Calculated properties

PET-OMat-S (machine-learned potential) run on rock-salt ScS (Fm-3m), +1.5% biaxial strain in the (111) plane finished: atomic volume = 18.0 Å³ per atom; vs measured: unstrained ScS (Fm-3m): volume 17.23 Å³/atom (diffraction)
Stillinger-Weber (force field) run on wurtzite CdTe (P63mc) finished: atomic volume = 34.4 Å³ per atom; vs measured: CdTe (F-43m): volume 34.01 Å³/atom (diffraction)
DFT-r2SCAN run on beta-nickel monoaluminide, +3.6% uniaxial strain along [001] finished: atomic volume = 11.8 Å³ per atom; vs measured: unstrained NiAl (Pm-3m): volume 11.96 Å³/atom (diffraction)
DFT (LDA) run on epsilon-iron monosilicide finished: atomic volume = 10.5 Å³ per atom